Calculated properties

[HSE06] In2AsSb (P4/nmm), (100) surface, 11.3 Å film: theoretical band gap = 0.0 eV; vs lab value: InAs0.50Sb0.50 (alloy, zinc blende, F-43m): band gap = 0.11 eV (film, 5 K, magneto-infrared transmission)
[PBEsol] BaScP(101) surface (#129), 7.8 Å thin film: D(E) averaged from about 0.2 eV below to about 0.2 eV above EF = 1.413 states/eV per atom